DFT results

Task: estimate the DFT-PBEsol result for SiO2 (No. 155) (remark: without LO-TO splitting).
Answer: maximum zone-center phonon frequency (no LO-TO splitting) 1138 1/cm
When SiO2 (rutile (stishovite), P42/mnm) is measured, the highest zone-centre phonon is 967 cm⁻¹ (Raman scattering).

Task: estimate the MACE-MPA-0 (machine-learned potential) result for Co4MoTi5 (No. 123) ((110) biaxial strain, ε = +0.75%) (remark: without LO-TO splitting).
Answer: maximum zone-center phonon frequency (no LO-TO splitting) 309 1/cm

Task: estimate the PET-MAD-S 1.6 (machine-learned potential) result for ordered Cd0.75Hg0.25Te (No. 160) (external pressure of 0.5 GPa) (remark: without LO-TO splitting).
Answer: maximum zone-center phonon frequency (no LO-TO splitting) 158 1/cm

Task: estimate the rVV10 result for ordered Zr0.5Ti0.5S3 (No. 6) (remark: without LO-TO splitting).
Answer: maximum zone-center phonon frequency (no LO-TO splitting) 534 1/cm

Task: estimate the DFT-r2SCAN result for MoNbZr (No. 156) (remark: without LO-TO splitting).
Answer: maximum zone-center phonon frequency (no LO-TO splitting) 199 1/cm

Task: estimate the DFT-PBEsol result for AlGaScN3 (No. 156) (-0.5% uniaxial strain parallel to [1-100]) (remark: without LO-TO splitting).
Answer: maximum zone-center phonon frequency (no LO-TO splitting) 704 1/cm

Task: estimate the DFT-r2SCAN result for HfTi5Mo2Ga4 (C2/m) (remark: without LO-TO splitting).
Answer: maximum zone-center phonon frequency (no LO-TO splitting) 306 1/cm

Task: estimate the MACE-MPA-0 (machine-learned potential) result for NiTiGe (No. 62) (-1% uniaxial strain parallel to [010]) (remark: without LO-TO splitting).
Answer: maximum zone-center phonon frequency (no LO-TO splitting) 285 1/cm

Task: estimate the DFT-PBEsol result for CaAgGa2Si (Imm2) (remark: without LO-TO splitting).
Answer: maximum zone-center phonon frequency (no LO-TO splitting) 357 1/cm

Q: What does DFT-PBEsol give for In2S2Se (No. 44) (remark: without LO-TO splitting)?
A: The maximum zone-center phonon frequency (no LO-TO splitting) is 293 1/cm.

Task: estimate the DFT-r2SCAN result for ordered Ga0.5Al0.5N (No. 115) (external pressure of 2.5 GPa) (remark: without LO-TO splitting).
Answer: maximum zone-center phonon frequency (no LO-TO splitting) 802 1/cm

Task: estimate the DFT-PBEsol result for ordered Mg0.75Zn0.25O (No. 65) (external pressure of 6 GPa) (remark: without LO-TO splitting).
Answer: maximum zone-center phonon frequency (no LO-TO splitting) 581 1/cm

Task: estimate the DFT-r2SCAN result for Sn7Se2Te5 (C2/m) (+1.5% shear strain between [100] and [010]) (remark: doubtful: differences from other cells or methods may come from unequal k-meshes, smearings or other settings; without LO-TO splitting).
Answer: maximum zone-center phonon frequency (no LO-TO splitting) 129 1/cm

Q: What does PET-OMat-S (machine-learned potential) give for NbGe2 (Fddd) (remark: without LO-TO splitting)?
A: The maximum zone-center phonon frequency (no LO-TO splitting) is 269 1/cm.

Task: estimate the SevenNet-l3i5 (machine-learned potential) result for Lu4C3 (No. 220) (constrained to the Sc4C3 lattice) (remark: without LO-TO splitting).
Answer: maximum zone-center phonon frequency (no LO-TO splitting) 592 1/cm

Task: estimate the DFT-PBEsol result for PdHf2 (No. 139) (remark: without LO-TO splitting).
Answer: maximum zone-center phonon frequency (no LO-TO splitting) 174 1/cm

Task: estimate the DFT-PBEsol result for double perovskite Ba2NaO6I (remark: without LO-TO splitting).
Answer: maximum zone-center phonon frequency (no LO-TO splitting) 711 1/cm
As measured, it has a highest zone-centre phonon of 713 cm⁻¹ (powder, Raman).

Q: What does DFT-PBEsol give for AlAg2AsS4 (No. 1) ((001) biaxial strain, ε = +0.8%) (remark: without LO-TO splitting)?
A: The maximum zone-center phonon frequency (no LO-TO splitting) is 462 1/cm.

Task: estimate the DFT-r2SCAN result for Nb3CN2 (No. 38) (remark: without LO-TO splitting).
Answer: maximum zone-center phonon frequency (no LO-TO splitting) 715 1/cm

Q: What does vdW-DF3-opt1 give for GeSb2S2Te2 (R3m) (remark: without LO-TO splitting)?
A: The maximum zone-center phonon frequency (no LO-TO splitting) is 240 1/cm.

Q: What does rVV10 give for MoNbTa2S8 (No. 25) (remark: without LO-TO splitting)?
A: The maximum zone-center phonon frequency (no LO-TO splitting) is 383 1/cm.

Task: estimate the HISS result for ZnEuSi (No. 194) (remark: without LO-TO splitting).
Answer: maximum zone-center phonon frequency (no LO-TO splitting) 306 1/cm

Q: What does GFN1-xTB (tight binding) give for CuAg3Cl4 (No. 121) ((100) biaxial strain, ε = +3.6%) (remark: without LO-TO splitting)?
A: The maximum zone-center phonon frequency (no LO-TO splitting) is 244 1/cm.

Q: What does DFT-HSE06 give for chalcopyrite CdSiP2 (uniaxially strained by +1.5% along [100], zero transverse strain) (remark: without LO-TO splitting)?
A: The maximum zone-center phonon frequency (no LO-TO splitting) is 482 1/cm.